trigonal As2 Os3 (P-3m1), [0001]–[11-20] shear strain: +1.5%; PBEsol; near-Fermi-level density of states (DOS, window half-width ≈ 0.2 eV): 0.706 states/eV per atom; E_strain: 1.014 meV atom⁻¹; σ_shear: 1.385 GPa
orthorhombic lead(IV) oxide (Pnnm), at 3 gigapascals; r2SCAN; lowest optical-branch frequency at the BZ center (negative for an imaginary mode): 58.01 cm^-1
cubic Al1 Mo1 Pt1 W1 (F-43m); r2SCAN; lowest optical-branch frequency at the BZ center (negative for an imaginary mode): 131.2 cm^-1
monoclinic Ac2 Lu2 S1 Te5 (Cm); r2SCAN; V/N: 33 Å³/atom
tetragonal Al3 Co2 Pd1 (P4/mmm); r2SCAN+rVV10; near-Fermi-level density of states (DOS, window half-width ≈ 0.2 eV): 0.298 states/eV per atom
MgVSi (P4/nmm), at 4 GPa; PBEsol+DMFT; largest long-lived d-shell local moment in the paramagnetic state: 0.252 μ_B; maximum equal-time d-shell moment: 1.886 μ_B; quasiparticle mass enhancement: 1.300
CaY3 (P-6m2); PBEsol (remark: doubtful); room-temperature resistivity: 150 μΩ-cm
AlPOTe2Se (P1); HSE06; calculated energy band gap: 1.6 eV
FeCu3Si6N6 (P-31m); PBEsol; near-Fermi-level density of states (DOS, window half-width ≈ 0.4 eV): 0.545 states/eV per atom
tetragonal Al1 Mg4 Zn1 (I422); HSE06; ΔEf: 0.0 eV/atom
C15 NbCr2 (Fd-3m); HISS (remark: without LO-TO splitting); highest Γ-point phonon frequency: 419 cm^-1
CaNbVO6 (Cm); r2SCAN; V/N: 13 Å³/atom
orthorhombic Mg1 O2 Zn1 (Cmmm), at 1.5 gigapascals; HSE06; calculated energy band gap: 3.8 eV [observed: Mg0.5Zn0.5O (alloy): band gap 4.5 eV (film)]
orthorhombic Ag1 Ir2 Y2 (Immm); PET-OMat-S (machine-learned potential); bulk elastic modulus: 112 GPa
t-zirconium oxide, +3% [100] uniaxial strain; r2SCAN; V/N: 11 Å³/atom [observed: unstrained ZrO2 (P42/nmc): volume 11.16 Å³/atom (diffraction)]
cubic Ag2 Mg1 Y1 (Fm-3m); LDA; calculated energy band gap: 0.0 eV